Benchmark for Er4Ni13C4 (Cmmm)

### Volume
| source | value | notes |
|---|---|---|
| r²SCAN | 12.45 Å³/atom | calculated |
| PBE | 12.73 Å³/atom | calculated |
| lab | 12.86 Å³/atom | diffraction |